GW (G₀W₀@PBE) predicts that cubic perovskite YAlO3 (space group Pm-3m) (at 10 GPa) has a computed band gap of 4.66 eV.
MACE-MPA-0 (machine-learned potential) predicts that tetragonal AlRh2 (space group I4/mmm) (remark: without LO-TO splitting) has a highest zone-center phonon of 287 cm-1.
MACE-MPA-0 (machine-learned potential) gives ZrSi3C2Ge2 (space group P3m1) (remark: doubtful: it relaxed to a cell whose proportions differ from the given one's by over 8%) a formation energy of 0.07 eV/atom.
PBE predicts that cubic Mg3GaN (space group Pm-3m) has a formation energy of -0.45 eV/atom.
PBE gives hexagonal MgV6Ge6 (space group P6/mmm) a computed gap between filled and empty bands at the mesh's k-points, which can be wider than the band gap (0 if under 0.1 eV) of 0.00 eV.
HSE06@PBE gives monoclinic ordered Ga0.25Al0.75P0.5As0.5 (space group Pm) a computed band gap of 2.05 eV.
PBEsol predicts that HfGeSi2O8 (space group P3m1) has an electron effective mass of 0.67 m_e.
PET-MAD-S 1.6 (machine-learned potential) gives NbMo3N4 (space group C2/m) (-0.5% biaxial strain in the (010) plane) an energy relative to the unstrained cell of 0.835 meV/atom and a mean in-plane stress, positive in tension of -2.628 GPa.
PBE0 predicts that hexagonal HgSnSeTe (space group P-6m2) (remark: doubtful: the run may have ended in a false, metastable or unconverged electronic or spin state) has a computed band gap of 0.55 eV.
PBE predicts that Hf4CN (space group I-4m2) (-1.5% biaxial strain in the (001) plane) has a density of states within about 0.2 eV of the Fermi level of 0.360 states/eV per atom.
HSEsol gives monoclinic Mg2CdSn5O8 (space group Pm) (under 2 GPa pressure) a computed smallest direct gap of 1.531 eV.
HSE06 gives rhombohedral sodium metaniobate (space group R3m) (+1.5% biaxial strain parallel to (0001)) a computed smallest direct gap of 4.918 eV. Measurements on unstrained NaNbO3 (Pbcm) find a smallest direct gap of 4.45 eV (295 K, spectroscopic ellipsometry).
PW91 gives rhombohedral Ca2CuB2O6 (space group R-3m) (under 12 GPa pressure) a density of states within about 0.4 eV of the Fermi level of 0.188 states/eV per atom, a spin polarisation near the Fermi level of -79.56 % and a largest spin moment on one atom of 0.656 μB.
PET-OMat-S+D3(BJ) (machine-learned potential) predicts that monoclinic GaAlO3 (space group Cm) (+0.8% uniaxial strain parallel to [001]) has a volume of 10.1 Å³/atom.
RPBE gives trigonal EuZn2Sb2 (space group P-3m1) (under 6 GPa pressure) a magnetic moment of 1.40 μB/atom. In the lab, EuZn2Sb2 (trigonal, P-3m1) at ambient pressure shows a saturation moment per atom of 1.318 μB (single crystal, in a saturating field, 1.72 K, SQUID magnetisation).
SCAN gives rhombohedral lanthanum scandium oxide (space group R-3c) a hole mass (harmonic mean over directions) of 0.865 m_e.
r2SCAN+rVV10 gives trigonal NbWSe3Te (space group P3m1) a volume of 22.7 Å³/atom.
PBEsol gives trigonal Hf2ZrC2N (space group P-3m1) a formation energy of -1.37 eV/atom.
GW (G₀W₀@PBEsol) predicts that tetragonal ordered ZnS0.5Se0.5 (space group P-4m2) (+0.8% biaxial strain parallel to (110)) has a computed smallest direct gap of 2.317 eV.
PBE predicts that orthorhombic Hf2ZrSnO8 (space group Pmm2) has a formation energy of -2.98 eV/atom.
PBE predicts that orthorhombic ordered Sn0.5Ge0.5O2 (space group Cmmm) (-1.5% biaxial strain parallel to (010)) has a longest distance from O to its first shell of neighbours of 2.112 Å and a strain normal to the (010) plane of 0.368 %.
PBE gives trigonal MgCdZnS3 (space group P3m1) an electron effective mass of 0.19 m_e.
HSE06 predicts that HfZr3O8 (space group Cmmm) has a computed smallest direct gap of 5.028 eV.
PBE+U predicts that cubic KBa4V3O12 (space group Im-3m) has a lattice constant a of 8.267 Å.
PBEsol gives hexagonal ordered ScIn0.5Al0.5O3 (space group P-6m2) a lowest optical phonon at the zone centre (negative if imaginary) of -130.2 cm⁻¹.
SevenNet-0 (machine-learned potential) gives monoclinic ordered GeS0.5Te0.5 (space group Cm) a volume of 26.1 Å³/atom.
r2SCAN gives tetragonal Pt2Cu3Al5 (space group P4/mmm) (-0.75% biaxial strain parallel to (001)) a volume of 13.5 Å³/atom.
PBE predicts that tetragonal SnZrSe4 (space group I-4) (+2% biaxial strain parallel to (001)) has a hole mass (harmonic mean over directions) of 0.992 m_e, an energy relative to the unstrained cell of 0.282 meV/atom and a mean in-plane stress, positive in tension of 0.139 GPa.
PBEsol predicts that tetragonal Pb2SnTiO6 (space group P4/mmm) has a lowest optical phonon at the zone centre (negative if imaginary) of -170.0 cm⁻¹.
TPSS predicts that wurtzite GaSb (space group P63mc) has a computed smallest direct gap of 0.175 eV. In experiments on GaSb (P63mc), the band gap is 0.84 eV (nanostructure, monochromated valence EELS onset).
RPBE gives trigonal HfNbAlC (space group P-3m1) a density of states within about 0.4 eV of the Fermi level of 0.355 states/eV per atom.
PBE gives monoclinic ordered Mg0.25Zn0.75O (space group Pm) a formation energy of -1.72 eV/atom.